First-principles data

* rhombohedral As2 Fe3 Ti2 [R3m, No. 160]: DFT (r2SCAN) gap slope with pressure 6.9 meV/GPa, theoretical gap slope with log volume -1.41 eV, theoretical least direct gap slope with log volume -1.37 eV, hydrostatic bulk modulus 206 GPa
* Mg2SiO4 [Fd-3m]: DFT (r2SCAN) gap slope with pressure 55.7 meV/GPa, theoretical gap slope with log volume -10.7 eV, theoretical least direct gap slope with log volume -11.0 eV, hydrostatic bulk modulus 192 GPa; vs measured: bulk modulus 184 GPa (single crystal, single-crystal X-ray compression)
* monoclinic Ag2 Mg2 O6 Te1 [C2/m, No. 12]: DFT (r2SCAN) gap slope with pressure 32.4 meV/GPa, theoretical gap slope with log volume -2.55 eV, theoretical least direct gap slope with log volume -1.24 eV, hydrostatic bulk modulus 78.7 GPa
* Al10Si2O19 [Pm]: DFT (r2SCAN) gap slope with pressure 23.7 meV/GPa, theoretical gap slope with log volume -2.73 eV, theoretical least direct gap slope with log volume -2.62 eV, hydrostatic bulk modulus 115 GPa; vs measured: Al5SiO9.5 (alloy, mullite, Pbam): bulk modulus 169.4 GPa (single crystal, 298 K, derived from single-crystal elastic constants, Brillouin spectroscopy)
* CaPtV2O8 [P-3m1]: DFT (r2SCAN) gap slope with pressure 9.3 meV/GPa, theoretical gap slope with log volume -0.85 eV, theoretical least direct gap slope with log volume -0.79 eV, hydrostatic bulk modulus 91.4 GPa
* orthorhombic Ca1 O4 Sn2 [Imma, No. 74]: DFT (r2SCAN) gap slope with pressure -108 meV/GPa, theoretical gap slope with log volume 8.10 eV, hydrostatic bulk modulus 74.8 GPa
* tetragonal F1 Sb1 Sr1 Zn1 [P4/nmm, No. 129]: DFT (r2SCAN) gap slope with pressure 7.3 meV/GPa, theoretical gap slope with log volume -0.37 eV, theoretical least direct gap slope with log volume -0.37 eV, hydrostatic bulk modulus 50.4 GPa
* monoclinic Cu2 O5 Ru1 [C2/m, No. 12]: DFT (r2SCAN) gap slope with pressure -22.2 meV/GPa, theoretical gap slope with log volume 0.82 eV, theoretical least direct gap slope with log volume 0.62 eV, log moment slope with log volume -0.06, hydrostatic bulk modulus 37.0 GPa
* monoclinic Mn1 O6 Sr2 Te1 [P21/c, No. 14]: r2SCAN+U gap slope with pressure -10.2 meV/GPa, theoretical gap slope with log volume 1.37 eV, theoretical least direct gap slope with log volume 1.37 eV, log moment slope with log volume 0.08, hydrostatic bulk modulus 134 GPa
* triclinic H20 N8 O12 P4 [P-1, No. 2]: r2SCAN+rVV10 gap slope with pressure 31.3 meV/GPa, theoretical gap slope with log volume -0.77 eV, theoretical least direct gap slope with log volume -0.77 eV, hydrostatic bulk modulus 24.7 GPa
* orthorhombic Ag1 Ca1 La1 Se1 Te2 [Cmcm, No. 63]: r2SCAN+rVV10 gap slope with pressure -47.1 meV/GPa, theoretical gap slope with log volume 2.15 eV, theoretical least direct gap slope with log volume 1.52 eV, hydrostatic bulk modulus 45.7 GPa
* monoclinic Ba2 Cu5 La1 S6 [C2/m, No. 12]: DFT (r2SCAN) gap slope with pressure -28.5 meV/GPa, theoretical gap slope with log volume 1.60 eV, theoretical least direct gap slope with log volume 1.16 eV, hydrostatic bulk modulus 56.3 GPa
* triclinic K2Fe(SO4)2·2H2O [P-1, No. 2]: r2SCAN+U gap slope with pressure -5.0 meV/GPa, theoretical gap slope with log volume 0.16 eV, theoretical least direct gap slope with log volume 0.13 eV, log moment slope with log volume 0.01, hydrostatic bulk modulus 32.5 GPa
* triclinic I2 S2 Zr1 [P-1, No. 2]: r2SCAN+rVV10 gap slope with pressure -107 meV/GPa, theoretical gap slope with log volume 1.72 eV, theoretical least direct gap slope with log volume 1.86 eV, hydrostatic bulk modulus 16.1 GPa
* trigonal Co1 Cs1 H6 Mg1 [P312, No. 149]: DFT (r2SCAN) gap slope with pressure 49.6 meV/GPa, theoretical gap slope with log volume -1.56 eV, theoretical least direct gap slope with log volume -1.26 eV, hydrostatic bulk modulus 31.5 GPa
* triclinic C20H14O10Zn [P-1, No. 2]: r2SCAN+rVV10 gap slope with pressure -4.0 meV/GPa, theoretical gap slope with log volume 0.08 eV, theoretical least direct gap slope with log volume -0.36 eV, hydrostatic bulk modulus 19.4 GPa